Formula & Symmetry & System & Theory & Remark & Result & measured \\
\hline
HfSnS4 & Imma & - & SCAN & doubtful: it includes the strain energy of another functional's geometry & formation energy per atom -1.06 eV per atom & - \\
Sn3MgO4 & P4mm & - & rVV10 & - & formation energy per atom -1.67 eV per atom & - \\
LiBr2F & P4/mmm & - & WC & doubtful: the cell is unstable against strain in DFT & single-crystal elastic constant C11 58.29 GPa; single-crystal elastic constant C12 -10.77 GPa; single-crystal elastic constant C13 11.47 GPa; single-crystal elastic constant C33 113.8 GPa; single-crystal elastic constant C44 -10.47 GPa & - \\
Zr₂InTlO₆ & Amm2 & - & SevenNet-0 (machine-learned potential) & - & minimum optical phonon frequency ω_min at the Γ point (imaginary modes negative) -25.83 cm^-1 & - \\
CaAl2ZrO6 & R32 & - & PBE & - & CBM effective mass 1.53 m0 & - \\
TaBiSr₂O₆ & Amm2 & pressure: 3 GPa & PBEsol & - & lattice constant a 8.076 angstrom; unit-cell edge length b 6.198 angstrom; crystallographic density Dx 7.054 g cm⁻³; average nearest-neighbor distance ⟨dNN⟩ 2.077 angstrom; shortest Bi nearest-neighbour distance 2.201 angstrom; dilatation ΔV/V -6.000 % & - \\
rutile hafnium dioxide & - & - & MACE-MPA-0+D3(BJ) (machine-learned potential) & - & incompressibility 218 GPa & HfO2 (PbCl2 type, Pnma): bulk modulus 340 GPa \\
TiVGe4 & F222 & +3% uniaxial strain along [010], other dimensions held & LDA & - & electronic DOS in a window of about ±0.2 eV centered on the Fermi energy 0.493 states/eV per atom & - \\
ordered CdSe₀.₂₅S₀.₇₅ & P-43m & - & PBEsol & - & incompressibility 59 GPa & - \\
lithium formate monohydrate (LiCH₃O₃) & - & - & PBE & - & calculated band gap 5.30 eV & - \\
RhPt2Ni & P3m1 & - & PET-OMat-S (machine-learned potential) & without LO-TO splitting & top zone-centre optical mode 249 cm^-1 & - \\
ordered HfSe₁.₂₅Te₀.₇₅ & Cm & Cm ordering, 33% unlike pairs & RPBE & - & electronic DOS in a window of about ±0.4 eV centered on the Fermi energy 0.189 states/eV per atom & - \\
ZnGeTi₂O₆ & R3 & - & PBE & - & hole conductivity effective mass (directional harmonic mean) 4.508 m0 & - \\
zinc metasilicate & R32 & - & PBE & - & calculated band gap 3.22 eV & - \\
Ge2SbGaTe5 & P3m1 & +0.8% biaxial strain in the (0001) plane & MS2 & - & electronic DOS in a window of about ±0.2 eV centered on the Fermi energy 0.259 states/eV per atom & - \\
AuInO & Cmme & ε_biax = -2% in the (100) plane & PBEsol & - & lattice constant a 6.373 angstrom; unit-cell edge length b 8.306 angstrom; c-axis lattice parameter 4.410 angstrom; crystallographic density Dx 9.326 g cm⁻³; average nearest-neighbor distance ⟨dNN⟩ 2.106 angstrom; shortest Au nearest-neighbour distance 2.011 angstrom & - \\
NbTi₄N₅ & R-3m & +1.5% [11-20] uniaxial strain & PBE & - & c-axis lattice parameter 37.17 angstrom; crystallographic density Dx 5.946 g cm⁻³; average nearest-neighbor distance ⟨dNN⟩ 2.126 angstrom; shortest Ti nearest-neighbour distance 2.111 angstrom; distance from titanium to the furthest atom in its first coordination sphere 2.144 angstrom; avg. transverse strain εT -0.379 % & - \\
K2CuF4 & I4/mmm & - & HSEsol & not the ground state & maximum local spin moment 0.830 Bohr magnetons & - \\
rhombohedral perovskite potassium niobium oxide & - & - & r2SCAN & - & calculated Eg^dir 3.498 eV & - \\
ordered Ge₀.₂₅Si₀.₇₅ & R3m & - & PBE & - & atomic volume 21.2 A^3/atom & - \\
ordered CdS₀.₅Se₀.₂₅Te₀.₂₅ & Pm & pressure: 0.5 GPa & PBEsol & - & lattice constant a 6.991 angstrom; unit-cell edge length b 4.273 angstrom; c-axis lattice parameter 7.389 angstrom; crystallographic density Dx 5.419 g cm⁻³; average nearest-neighbor distance ⟨dNN⟩ 2.567 angstrom; shortest Te nearest-neighbour distance 2.741 angstrom & - \\
NbTiN₂ & P4/mmm & - & PBEsol & - & lattice constant a 3.045 angstrom; c-axis lattice parameter 4.291 angstrom; crystallographic density Dx 7.045 g cm⁻³; average nearest-neighbor distance ⟨dNN⟩ 2.145 angstrom; shortest Ti nearest-neighbour distance 2.145 angstrom; distance from titanium to the furthest atom in its first coordination sphere 2.153 angstrom & - \\
Cu₃K₃As₂ & R-3m & +3% (0001) biaxial strain, out-of-plane dimension fixed & LDA & - & hole conductivity effective mass (directional harmonic mean) 0.853 m0; strain energy per atom 8.292 meV/atom; mean in-plane stress σ∥ (positive = tensile) 1.817 GPa & - \\
L10 FeNi & P4/mmm & ε_biax = +2% in the (001) plane & SevenNet-l3i5 (machine-learned potential) & without LO-TO splitting & top zone-centre optical mode 243 cm^-1 & - \\
L12 Ni₃Fe & - & +1.5% uniaxial deformation along [001], cell otherwise fixed & WC & doubtful: it includes the strain energy of another functional's geometry & strain energy per atom 1.427 meV/atom & - \\
ReW₃ & Pm-3n & - & PBE & - & electronic DOS in a window of about ±0.2 eV centered on the Fermi energy 0.847 states/eV per atom & - \\
TlScTe2 & P4/mmm & - & PBEsol & - & formation energy per atom -0.45 eV per atom & - \\
Ge9Si & R3m & -1.5% biaxial strain in the (0001) plane, other dimensions held & GFN1-xTB (tight binding) & doubtful: the gap is so narrow that the bands may be crossed or inverted & calculated band gap 0.06 eV & - \\
rutile-type iridium dioxide & - & - & PBEsol & - & lattice constant a 4.485 angstrom; c-axis lattice parameter 3.165 angstrom; crystallographic density Dx 11.70 g cm⁻³; average nearest-neighbor distance ⟨dNN⟩ 1.959 angstrom & a = 4.498, c = 3.154 Å (powder, X-ray diffraction peak positions), density 11.7 g/cm³ (tetragonal, 298 K) \\
ordered Sc₀.₅Ga₀.₅BN₂ & P-42m & +0.8% [110] uniaxial strain & PBE & - & CBM effective mass 1.05 m0 & - \\
InSc₂ & P6₃/mmc & in the unit cell of Y₂In & vdW-DF-cx & - & electronic DOS in a window of about ±0.2 eV centered on the Fermi energy 1.469 states/eV per atom & - \\
CaPdOS & Pmmm & - & PBE & - & atomic volume 17.8 A^3/atom & - \\